Computed values

* NaCl-type lanthanum monosulfide: DFT (PBE) mean density of states in a window of roughly ±0.2 eV centred on E_F 0.578 states/eV per atom, avg. Fermi velocity v_F 6.895 10⁵ m/s, Drude ħω_p (rms average over x, y and z) 5.680 eV, orientationally averaged ρλ figure of merit 11.26 10⁻¹⁶ Ω m²
* NbW2TiSi4 (Pmm2, No. 25): MS2 mean density of states in a window of roughly ±0.2 eV centred on E_F 0.450 states/eV per atom
* ZrNbN2 (P3m1, No. 156), +1.5% shear, axes [0001] and [1-100]: vdW-DF mean density of states in a window of roughly ±0.2 eV centred on E_F 0.738 states/eV per atom, avg. Fermi velocity v_F 2.770 10⁵ m/s, strain energy E_s 0.384 meV per atom, shear stress σ_s 0.575 GPa
* TiPtSi2 (Pmmm): DFT (PBEsol) mean density of states in a window of roughly ±0.2 eV centred on E_F 0.543 states/eV per atom, avg. Fermi velocity v_F 4.484 10⁵ m/s
* Sn2ZnTe3 (P-3m1): SCAN (remark: doubtful) mean density of states in a window of roughly ±0.2 eV centred on E_F 0.206 states/eV per atom
* CoFeB (Fmmm, No. 69), (100)-plane biaxial strain: +1.6%: DFT (PBEsol) mean density of states in a window of roughly ±0.2 eV centred on E_F 0.796 states/eV per atom, spin polarization P close to the Fermi level -13.20 %, maximum atom-resolved spin moment 1.811 μB, average in-plane normal stress (+ tensile, − compressive) 7.880 GPa
* B2 NiAl (Pm-3m): DFT-LDA mean density of states in a window of roughly ±0.2 eV centred on E_F 0.396 states/eV per atom, avg. Fermi velocity v_F 7.241 10⁵ m/s
* Sn2Cu3Ag3 (Pm, No. 6): LAK mean density of states in a window of roughly ±0.2 eV centred on E_F 0.246 states/eV per atom
* FeAlNi2 (P4/mmm, No. 123): r2SCAN meta-GGA mean density of states in a window of roughly ±0.2 eV centred on E_F 0.630 states/eV per atom, avg. Fermi velocity v_F 3.648 10⁵ m/s, spin polarization P close to the Fermi level -49.33 %, maximum atom-resolved spin moment 3.101 μB
* Au3Li (I4/mmm, No. 139): rSCAN mean density of states in a window of roughly ±0.2 eV centred on E_F 0.221 states/eV per atom, avg. Fermi velocity v_F 11.45 10⁵ m/s
* Ti2SiGe (Pmmm, No. 47), -3% uniaxial strain parallel to [001]: revTPSS mean density of states in a window of roughly ±0.2 eV centred on E_F 0.557 states/eV per atom
* InGaSbBi (R3m): rSCAN mean density of states in a window of roughly ±0.2 eV centred on E_F 0.062 states/eV per atom
* In2Te2S, sheet: LDA (VWN)+SOC mean density of states in a window of roughly ±0.2 eV centred on E_F 0.341 states/eV per atom
* Cs4Ge3S3 (Fmm2, No. 42), at 0.5 GPa: revTPSS mean density of states in a window of roughly ±0.2 eV centred on E_F 0.264 states/eV per atom
* MgReSbBi (I4/mmm, No. 139), at 2 GPa: optB88-vdW mean density of states in a window of roughly ±0.2 eV centred on E_F 0.791 states/eV per atom
* Ag2SrSi2 (I4/mmm, No. 139): r²SCAN+D4 mean density of states in a window of roughly ±0.2 eV centred on E_F 0.280 states/eV per atom
* Ta2Zr (I4/mmm, No. 139), +3% uniaxial strain parallel to [001]: DFT-LDA mean density of states in a window of roughly ±0.2 eV centred on E_F 1.308 states/eV per atom, strain energy E_s 6.505 meV per atom, uniaxial stress σ (positive in tension) 3.978 GPa
* TaHfC2 (P4/mmm, No. 123): optB88-vdW mean density of states in a window of roughly ±0.2 eV centred on E_F 0.268 states/eV per atom, avg. Fermi velocity v_F 8.052 10⁵ m/s, Hill-averaged shear modulus G_H 209.7 GPa, Hill-averaged Young's modulus 503.8 GPa, second-order elastic constant C11 548.4 GPa, second-order elastic constant C12 175.3 GPa [experiment: TaHfC2 (alloy, Fm-3m): Young's modulus = 549 GPa (95.7% dense)]
* PbSiGe2 (P-4m2, No. 115), at the lattice parameters of SnSiGe2: revPBE (remark: doubtful) mean density of states in a window of roughly ±0.2 eV centred on E_F 0.075 states/eV per atom
* rock-salt ZrN (Fm-3m): PW91 mean density of states in a window of roughly ±0.2 eV centred on E_F 0.339 states/eV per atom, avg. Fermi velocity v_F 10.06 10⁵ m/s, Hill-averaged shear modulus G_H 151.4 GPa, Hill-averaged Young's modulus 378.3 GPa, second-order elastic constant C11 534.9 GPa, second-order elastic constant C12 110.0 GPa [experiment: shear modulus = 157 GPa (cubic rocksalt), Young's modulus = 510 GPa (fcc), C11 = 471 GPa (rock salt), C12 = 88 GPa (rock salt)]
* Pb4Pd (Ccce, No. 68), -1% uniaxial strain parallel to [010]: DFT (PBE) (remark: doubtful) mean density of states in a window of roughly ±0.2 eV centred on E_F 0.470 states/eV per atom
* ZrSi3C2Ge2 (R3m), at 16 GPa: DFT (PBE) mean density of states in a window of roughly ±0.2 eV centred on E_F 0.323 states/eV per atom
* Ni4LaGd (F-43m, No. 216): DFT (PBE) mean density of states in a window of roughly ±0.2 eV centred on E_F 0.495 states/eV per atom, spin polarization P close to the Fermi level -9.11 %, maximum atom-resolved spin moment 6.931 μB
* AlCrTi4N2 (P-6m2, No. 187), uniaxial ε_[0001] = +1%, ε_⊥ = 0: DFT (PBEsol) mean density of states in a window of roughly ±0.2 eV centred on E_F 0.696 states/eV per atom, spin polarization P close to the Fermi level -3.69 %, maximum atom-resolved spin moment 2.184 μB, strain energy E_s 1.139 meV per atom, uniaxial stress σ (positive in tension) 2.988 GPa